Calculated properties

(11-20) CdHgSeTe surface in R3m, 8.9 Å thin film by DFT-PBE => ionization potential 5.2 eV
Ta<sub>2</sub>Si<sub>3</sub>C<sub>5</sub> in R3m, neutral point defect Li<sub>i</sub>, 40-atom supercell by DFT-PBEsol => maximum host-atom displacement 0.656 Å
(1 1 0) Hf<sub>2</sub>Au surface in I4/mmm, 11.3 Å thin film by DFT-PBEsol => surface energy 2.1 J/m^2
ordered GaTe<sub>0.25</sub>Se<sub>0.75</sub> in P3m1 by MACE-MPA-0+D3(BJ) (machine-learned potential) => bulk modulus B<sub>0</sub> 34 GPa
Pb<sub>3</sub>SnO<sub>4</sub> in Pm, free-standing 2D crystal, 2-layer stack by hybrid DFT (HSE06) (remark: doubtful) => ionization potential 5.5 eV
frohbergite (iron ditelluride), (0 0 1) slab, 5.8 Å thin film by DFT-PBE (remark: doubtful) => calculated E<sub>gap</sub> 0.0 eV [observed: bulk FeTe2 (Pnnm): band gap 0.92 eV (thermal gap)]
ordered Ge<sub>0.75</sub>Si<sub>0.25</sub>O<sub>2</sub> in C2, neutral point defect v<sub>O</sub> (site 3 of 4), 24-atom supercell by hybrid DFT (HSE06) => calculated widest DOS gap near the Fermi level E<sub>F</sub> 5.634 eV, calculated electronic gap between occupied and empty levels 5.634 eV
Sn<sub>3</sub>S<sub>4</sub>Se<sub>2</sub> in C2/m, free-standing 2D crystal, number of layers: 1 by r2SCAN+D3(BJ) => ionization potential 6.5 eV
Fe3Co2 in R-3m by DFT-PBE => net spin moment 2.3 μ_B/atom
ZrSn<sub>2</sub>GeO<sub>8</sub> in I-4 by DFT (LDA) => calculated widest DOS gap near the Fermi level E<sub>F</sub> 1.666 eV, calculated electronic gap between occupied and empty levels 1.666 eV
InGaAl₅PAs₆ in Cm by DFT-PBEsol (remark: doubtful: it includes the strain energy of another functional's geometry) => formation energy per atom -0.4 eV atom⁻¹
(11-20) PdNiSi<sub>4</sub> surface in R-3m, 7.9 Å thin film by DFT-PBEsol => surface energy 1.1 J/m^2
TiAu, thin film exposing the (110) face, roughly 7 angstroms thick by DFT (r2SCAN) => average DOS within approximately ±0.2 eV of the Fermi level 0.836 states/eV per atom, degree of spin polarisation around E<sub>F</sub> 27.68 %, largest local spin magnetic moment μ<sub>spin</sub> 1.007 Bohr magnetons
Li2HfN2 in P-3m1, (10-11) surface, 10.0 Å film by DFT (r2SCAN) (remark: doubtful: it includes the strain energy of another functional's geometry) => surface energy 2.5 J/m^2
NaTaO3 in R3c, (11-20) surface, 11.0 Å film by DFT (LDA) => ionization potential 6.9 eV
ordered Zn<sub>0.25</sub>Cd<sub>0.75</sub>O in P-43m, neutral point defect v<sub>O</sub>, 32-atom supercell by RPBE => calculated widest DOS gap near the Fermi level E<sub>F</sub> 1.102 eV, calculated electronic gap between occupied and empty levels 1.102 eV [observed: undoped Zn0.25Cd0.75O (alloy, Fm-3m): optical gap 2.8 eV]